Compound, Symmetry, Method, Formation energy [eV per atom], experiment
GaTaO3, R-3, r²SCAN, -2.33, -
hexagonal MoNiP2, "P63/mmc, hexagonal", r²SCAN, -0.63, -
L12 Pt3Zn, Pm-3m, PBE, -0.32, -
monoclinic RbAgF4, "C2/m, monoclinic", r²SCAN, -1.89, -
trippkeite (CuAs2O4), -, r2SCAN+rVV10, -1.16, -
rhombohedral SbSiTe3, "R-3, rhombohedral", r2SCAN+rVV10, -0.14, -
hexagonal Gd6AuBi2, "P-62m, hexagonal", r²SCAN, -0.79, -
trigonal K2Mg(CO3)2, "P-3m1, trigonal", r2SCAN+rVV10, -2.06, -
monoclinic TlRu2O4(PO4), "C2, monoclinic", r²SCAN, -1.42, -
rhombohedral AlGeS, "R-3m, rhombohedral", r²SCAN, -0.67, -
monoclinic LuAlO3, "C2/m, monoclinic", HSE06, -3.37, -
cubic IrSn, "P213, cubic", r²SCAN, -0.07, -
L12 Fe3Al, -, PBE, -0.19, "Fe3Al (Fm-3m): formation enthalpy = -78 kJ/mol, or -0.202 eV/atom (assessed experimental data)"
orthorhombic CsAsTeO6, "Imma, orthorhombic", r²SCAN, -1.37, -
rhombohedral NiOs2O6, "R3, rhombohedral", r2SCAN+U, -1.15, -
vacancy-ordered double perovskite Rb2TeBr6, Fm-3m, r²SCAN, -1.19, -